r2SCAN+rVV10 gives magnesium nickel phosphide (Mg2NiP2) (Pmc2_1, #26) a ρ_calc of 3.54 g/cm³, an energy relative to the most stable decomposition products of 153 meV per atom, a cohesive energy per atom of 3.69 eV per atom and an electronic DOS g(E_F) of 0.51 per eV per atom.
r2SCAN+U predicts that indium chromium oxide (InCrO3) (R3c, #161) has a net magnetic moment μ of 0.60 μ_B/atom.
When LiBr (Fm-3m) is measured, the volume is 20.81 Å³/atom (diffraction). r2SCAN meta-GGA gives rock-salt LiBr (Fm-3m, #225) a mean atomic volume of 20.6 Å³ per atom.
r2SCAN+rVV10 predicts that AgSi3As5 (C2/m, #12) has a calculated band-gap energy of 0.26 eV.
Experimentally, InS (Pnnm) has a band gap of 1.9 eV (orthorhombic). r2SCAN+rVV10 predicts that orthorhombic InS (Pnnm) has a calculated band-gap energy of 1.41 eV.
r2SCAN meta-GGA gives TiMo4Ga2 intermetallic (Pmm2, #25) a mean atomic volume of 15.2 Å³ per atom.
G0W0 with spin-orbit coupling predicts that PbSnSe3 (P21/m) has a calculated band-gap energy of 0.81 eV.
r2SCAN+U+rVV10 predicts that manganese tin oxide (Mn2Sn2O5) (P-1, #2) has a formation energy from the elements of -1.85 eV per atom.